| formula | space group | system | observed | method | remark | result |
|---|---|---|---|---|---|---|
| Sn2S3Se | P-1 | - | - | PBEsol+D3 | - | computed smallest direct gap 0.876 eV |
| rhombohedral ZnSiN₂ | R3m | - | - | r2SCAN meta-GGA | - | computed smallest direct gap 1.140 eV |
| stannite-type Cu₂HgSiTe₄ | - | biaxial ε∥ = +2%, (110) plane | - | HISS+SOC | - | computed smallest direct gap 0.876 eV; energy relative to the unstrained cell 7.141 meV/atom; mean in-plane stress, positive in tension 2.014 GPa |
| hexagonal HfSiO₄ | P6₃mc | using the TiSiO₄ cell parameters | - | HSE06 hybrid DFT | - | computed smallest direct gap 6.505 eV |
| Al5Bi3Se3 | Pmm2 | - | - | HSEsol | - | computed smallest direct gap 0.544 eV |
| B20 RuGe | P2₁3 | uniaxial strain ∥ [001]: -3%, transverse dimensions constant | unstrained RuGe (B20 cubic, P213): band gap = 0.15 eV (ceramic, electrical resistivity) | r2SCAN meta-GGA | doubtful: the gap is so narrow that the bands may be crossed or inverted | computed smallest direct gap 0.291 eV |
| rhombohedral ScTl₂InCl₆ | R3 | uniaxial strain ∥ [11̄00]: +3%, transverse dimensions constant | - | HSE06 hybrid DFT | - | computed smallest direct gap 3.903 eV |
| monoclinic CsKCd₂SPo₂ | Cm | biaxial ε∥ = +1.2%, (001) plane | - | r2SCAN+rVV10 | - | computed smallest direct gap 1.437 eV |
| 2H-WSe₂ | - | biaxial ε∥ = +1.5%, (0001) plane | unstrained WSe2 (P63/mmc): smallest direct gap = 1.69 eV (0 K, reflectance of the A exciton) | evGW@r2SCAN | - | computed smallest direct gap 1.881 eV |
| Ga8NP7 | P-4m2 | on the lattice of Al8NP7 | - | HSE12 | - | computed smallest direct gap 1.712 eV |
| pyrite-type ZnSe₂ | Pa3̄ | - | - | HSE06 hybrid DFT | - | computed smallest direct gap 2.005 eV |
| tetragonal Ca₂TiO₄ | I4/mmm | - | - | HSE06 hybrid DFT | - | computed smallest direct gap 3.798 eV |
| tetragonal Li₂PdH₄ | I4/mmm | - | - | HSE06 hybrid DFT | - | computed smallest direct gap 3.345 eV |
| monoclinic GaAl₅P₅As | Cm | biaxial ε∥ = +1%, (001) plane | - | SCAN+rVV10 | - | computed smallest direct gap 2.119 eV |
| Ga2Se5 | I4/m | - | - | DFT (PBEsol) | - | computed smallest direct gap 1.620 eV |
| BeZnGe2N4 | I-4 | - | - | r2SCAN+D3(BJ)+SOC | - | computed smallest direct gap 2.966 eV |